Computed values

According to HSE06, tetragonal HgMgGe₂P₄ in I4̄, no. 82 (-1.2% uniaxial strain along [001]) has a calculated band gap of 1.9 eV.

At the LDA level, tetragonal ordered Ta₀.₂Nb₀.₈ in I4/m, no. 87 shows an electronic density of states near the Fermi level (within about 0.2 eV) of 1.486 states/eV per atom.

According to PBEsol, hexagonal AlRhU in P6̄2m, no. 189 has a volume per atom of 18 Å^3/atom. Measurements on it find a volume of 18.79 Å³/atom (diffraction).

According to vdW-DF3-opt1, tetragonal OsLiCsO₄ in I4̄, no. 82 has a volume per atom of 20 Å^3/atom.